{"formula": "MoTi3Si4", "sg": "Pm, #6", "xc": "PET-OMAD-S (machine-learned potential)", "G_Hill [GPa]": 106.7, "aggregate Young's modulus Y (VRH) [GPa]": 261.6, "νH": 0.226}
{"formula": "FeTeSe", "sg": "Pmn21", "xc": "DFT (PBE)", "G_Hill [GPa]": 80.22, "aggregate Young's modulus Y (VRH) [GPa]": 192.1}
{"formula": "GaIn2AlN4", "sg": "Pm, #6", "xc": "DFT (PBE)", "G_Hill [GPa]": 72.09, "aggregate Young's modulus Y (VRH) [GPa]": 185.4, "mixing energy relative to In3GaN4 and Al3GaN4 in the Pm structure [meV/atom]": 74.14, "νH": 0.286, "estimated Vickers hardness (empirical correlation) [GPa]": 10.89, "longitudinal sound speed in the polycrystalline material [km/s]": 6.415}
{"formula": "Hg2Mg2SeS3", "sg": "Fmm2, #42", "xc": "PET-OMat-S+D3(BJ) (machine-learned potential)", "G_Hill [GPa]": 14.68, "aggregate Young's modulus Y (VRH) [GPa]": 40.43, "max. Γ phonon freq. (computed cell) [cm⁻¹]": 354.9, "mixing energy relative to MgHgS2 and MgHgSe2 in the P-4m2 structure [meV/atom]": 2.683, "νH": 0.377, "longitudinal sound speed in the polycrystalline material [km/s]": 3.775}
{"formula": "NiPdPt2Co4O8", "sg": "C2/m", "xc": "MACE-MPA-0 (machine-learned potential)", "G_Hill [GPa]": 65.39, "aggregate Young's modulus Y (VRH) [GPa]": 174.3, "max. Γ phonon freq. (computed cell) [cm⁻¹]": 602.7, "mixing energy relative to PdPtCo2O4 and NiPtCo2O4 in the P2/m structure [meV/atom]": -11.95}
{"formula": "HgCd2Mg2SSe4", "sg": "Pm, #6", "xc": "PET-OMAD-S (machine-learned potential)", "G_Hill [GPa]": 13.79, "aggregate Young's modulus Y (VRH) [GPa]": 37.90, "max. Γ phonon freq. (computed cell) [cm⁻¹]": 337.9, "mixing energy relative to Cd4HgSSe4 and Mg4HgSSe4 in the R3m structure [meV/atom]": 0.967, "νH": 0.374, "longitudinal sound speed in the polycrystalline material [km/s]": 3.666}
{"formula": "K6Cl5Br", "sg": "C2/m, #12", "xc": "DFT (PBE)", "G_Hill [GPa]": 10.18, "aggregate Young's modulus Y (VRH) [GPa]": 25.82}
{"formula": "FePtPdNi", "sg": "Pmmm", "xc": "EAM (force field)", "G_Hill [GPa]": 52.17, "aggregate Young's modulus Y (VRH) [GPa]": 143.6, "νH": 0.377}
{"formula": "YB2C2", "sg": "P4/mbm", "xc": "PET-MAD-S 1.6 (machine-learned potential)", "G_Hill [GPa]": 104.1, "aggregate Young's modulus Y (VRH) [GPa]": 261.2, "elastic modulus C11 [GPa]": 451.6, "elastic modulus C12 [GPa]": 212.7, "elastic modulus C13 [GPa]": 71.99, "elastic modulus C33 [GPa]": 192.9, "measured": "shear modulus 87 GPa (polycrystal), Young's modulus 207 GPa (polycrystal)"}
{"formula": "cubic perovskite cesium strontium trifluoride", "xc": "PET-MAD-S 1.6 (machine-learned potential)", "G_Hill [GPa]": 21.92, "aggregate Young's modulus Y (VRH) [GPa]": 56.35, "elastic modulus C11 [GPa]": 99.30, "elastic modulus C12 [GPa]": 16.06, "elastic modulus C44 [GPa]": 13.84, "νH": 0.286}
{"formula": "Al3In2As4Sb", "sg": "R3m, #160", "xc": "PET-MAD-S 1.6 (machine-learned potential)", "G_Hill [GPa]": 29.85, "aggregate Young's modulus Y (VRH) [GPa]": 76.67, "elastic modulus C11 [GPa]": 104.1, "elastic modulus C12 [GPa]": 39.77, "elastic modulus C13 [GPa]": 32.53, "elastic modulus C33 [GPa]": 115.7}
{"formula": "ordered Mg0.5Zn0.5O", "sg": "P4/mmm, #123", "xc": "PW91", "G_Hill [GPa]": 90.23, "aggregate Young's modulus Y (VRH) [GPa]": 228.3, "νH": 0.265, "longitudinal sound speed in the polycrystalline material [km/s]": 7.416, "transverse acoustic velocity vT in polycrystalline form [km/s]": 4.193, "θD from elastic constants [K]": 647.9}
{"formula": "AgTl", "sg": "Pm-3m, #221", "xc": "MACE-MPA-0 (machine-learned potential)", "G_Hill [GPa]": 2.18, "aggregate Young's modulus Y (VRH) [GPa]": 6.41, "ΔE_mix vs. Im-3m Tl and Im-3m Ag [meV/atom]": 125.3, "νH": 0.471}
{"formula": "SnSi5", "sg": "P3m1, #156", "xc": "PET-OMAD-S (machine-learned potential)", "G_Hill [GPa]": 37.95, "aggregate Young's modulus Y (VRH) [GPa]": 97.55, "elastic modulus C11 [GPa]": 132.3, "elastic modulus C12 [GPa]": 49.49, "elastic modulus C13 [GPa]": 42.97, "elastic modulus C33 [GPa]": 145.4}
{"formula": "PtPd5Ge3", "sg": "Amm2, #38", "xc": "PET-OMat-S (machine-learned potential)", "G_Hill [GPa]": 36.31, "aggregate Young's modulus Y (VRH) [GPa]": 100.8, "max. Γ phonon freq. (computed cell) [cm⁻¹]": 230.4, "mixing energy relative to Pt2Ge and Pd2Ge in the P-62m structure [meV/atom]": -18.02, "νH": 0.389, "longitudinal sound speed in the polycrystalline material [km/s]": 4.221}
{"formula": "germanium (Ge)", "xc": "r2SCAN meta-GGA", "G_Hill [GPa]": 54.66, "aggregate Young's modulus Y (VRH) [GPa]": 130.7, "elastic modulus C11 [GPa]": 126.6, "elastic modulus C12 [GPa]": 44.13, "elastic modulus C44 [GPa]": 66.02, "νH": 0.196, "measured": "shear modulus 56.46 GPa, Young's modulus 138 GPa, C11 129 GPa (diamond), C12 48.3 GPa (single crystal, 300 K), C44 68.3 GPa (diamond, 298 K, ultrasound), Poisson's ratio 0.26 (296 K)"}